DFT results

potassium triiodomercurate [Pm-3m] / DFT (r2SCAN) / volume: 43 Å³/atom; vs experiment: KHgI3 (Pna21): volume = 46.80 Å³/atom (diffraction)
Fe3Ni5 [Pmm2] / MEAM (force field) / lowest optical phonon at the zone centre (negative if imaginary): 138.3 cm⁻¹
Ta5TiC6 [Cmmm] / MACE-MPA-0 (machine-learned potential) / shear modulus (Hill average): 219.9 GPa / Young's modulus (Hill average): 547.9 GPa; vs experiment: Ta5TiC6 (alloy, Fm-3m): Young's modulus = 544 GPa
manganese disulfide [Pa-3], opposite spins on successive (111) layers / DFT (PBEsol) / density of states within about 0.4 eV of the Fermi level: 0.708 states/eV per atom / largest spin moment on one atom: 1.181 μB / energy relative to the ferromagnetic start: 17.27 meV per Mn atom; vs experiment: MnS2 (pyrite, Pa-3): ordered moment = 5 μB (for Mn)
BiSbS3, freestanding sheet, using the BiSbSe3 cell parameters / MACE-MPA-0+D3(BJ) (machine-learned potential) / lowest optical phonon at the zone centre (negative if imaginary): 43.53 cm⁻¹
Li2CdSnS4 [I-42m] / DFT (r2SCAN) / density: 3.419 g/cm³ / mean distance to the nearest neighbour: 2.429 Å / lattice constant a: 5.666 Å / lattice constant c: 11.29 Å / mean distance from the Li site to its 4 nearest neighbours: 2.422 Å
Al4TeSeS2 [P3m1] / PBE+D3 / formation energy: -0.7 eV/atom
Li6CO [P-6m2] / optB86b-vdW / density of states within about 0.2 eV of the Fermi level: 0.110 states/eV per atom
HfVSi2 [Pmmm] / optB88-vdW / formation energy: -0.2 eV/atom
KInP2S7 [C2], -2.25% biaxial strain in the (001) plane / DFT (LDA) / hole mass (harmonic mean over directions): 0.749 m_e
ordered W0.5Mo1.5N [Pmm2] / DFT (r2SCAN) / lattice constant a: 4.276 Å / lattice constant b: 4.277 Å / lattice constant c: 7.882 Å / density: 11.51 g/cm³ / mean distance to the nearest neighbour: 2.096 Å
ZrNbN2 [Imma], -0.5% uniaxial strain along [100] / PET-OMat-S (machine-learned potential) / energy relative to the unstrained cell: 0.203 meV/atom / uniaxial stress, positive in tension: -1.108 GPa
WMo3S6Se2 [Cm], biaxial ε∥ = +3%, (100) plane / PBE+D3(BJ) / mean electron effective mass: 0.64 m_e
lithium indium telluride [R3m], +2% (0001) biaxial strain, out-of-plane dimension fixed / PET-OMat-S+D3(BJ) (machine-learned potential) / energy relative to the unstrained cell: 5.321 meV/atom / mean in-plane stress, positive in tension: 1.296 GPa
Al3As2Sb [P3m1], -1.5% uniaxial strain along [1-100] / DFT (r2SCAN) / computed band gap: 0.7 eV
Sc2GeSb2Se7 [P-3m1], biaxial ε∥ = +0.75%, (0001) plane / rev-vdW-DF2 (remark: doubtful) / hole mass (harmonic mean over directions): 0.779 m_e
Na2FCl [P4/mmm] / DFT (PBEsol) / mean electron effective mass: 0.47 m_e
perovskite potassium magnesium fluoride [Pm-3m], ε_[110] = -1.5%, uniaxial / PET-OMat-S (machine-learned potential) / volume: 13 Å³/atom; vs experiment: unstrained KMgF3 (Pm-3m): volume = 12.70 Å³/atom (diffraction)
Sc2Ti2S7 [C2/m] / MACE-MPA-0 (machine-learned potential) / volume: 24 Å³/atom
CuZr [Cmcm] / PET-MAD-S 1.6 (machine-learned potential) / formation energy: -0.1 eV/atom
ordered In0.5Al0.5Sb [Cm], biaxial ε∥ = -0.5%, (100) plane / DFT (r2SCAN) / density of states within about 0.2 eV of the Fermi level: 0.402 states/eV per atom
TaVWN3 [Amm2], +2.4% [001] uniaxial strain, lateral dimensions fixed / PET-OMat-S (machine-learned potential) / energy relative to the unstrained cell: 10.95 meV/atom / uniaxial stress, positive in tension: 13.99 GPa
Cs4P3Cl3 [Cm] / LAK (remark: doubtful: it includes the strain energy of another functional's geometry) / formation energy: -1.3 eV/atom
ScBiAl2O6 [I-42m] / DFT (LDA) / formation energy: -2.9 eV/atom
L10 PtPd [P4/mmm], -1.5% biaxial strain in the (001) plane / MACE-MPA-0 (machine-learned potential) (remark: without LO-TO splitting) / highest zone-center phonon frequency: 191 cm-1
Ca2MgH4As2O10 [P-1] / DFT (LDA) / mean electron effective mass: 0.46 m_e
Ca2TiPbO6 [P4/mmm] / DFT (PBEsol) / formation energy: -2.3 eV/atom
α-titanium nitride bromide [Pmmn], biaxial ε∥ = -0.75%, (001) plane / PBE+D3(BJ) / longest distance from Ti to its first shell of neighbours: 2.004 Å / strain normal to the (001) plane: 0.597 %
ZrTiGe2Si2 [P2], biaxial ε∥ = -1%, (001) plane / DFT (r2SCAN) / density of states within about 0.4 eV of the Fermi level: 0.340 states/eV per atom / energy relative to the unstrained cell: 3.052 meV/atom / mean in-plane stress, positive in tension: -2.839 GPa
TlSbO3 [R-3] / vdW-DF-cx / computed smallest direct gap: 2.491 eV
ZrTaN2 [P-3m1] / PET-OMat-S (machine-learned potential) / volume: 12 Å³/atom
HfZr3O8 [Pmm2], +1% biaxial strain in the (001) plane / DFT (PBE) (remark: doubtful) / hole mass (harmonic mean over directions): 1.484 m_e